Computed values

Formula	Symmetry	System	Method	Result	expt.
B3 AlSb	-	-	B3PW91	calculated band gap 2.20 eV	band gap = 1.68 eV (27 K)
Be2ZnHgS4	P-42m	-	N12-SX	calculated minimum vertical band gap 3.027 eV	-
SeO2	Pmc21	+2% axial strain in the [010] direction	r²SCAN+D3(BJ)	volume 14.2 Å³/atom	unstrained SeO2 (P42/mbc): volume = 14.75 Å³/atom (286 K, diffraction)
Li2TlGaS4	I-4	on the lattice of Li2TlGaSe4	evGW0@r²SCAN	calculated band gap 3.05 eV	-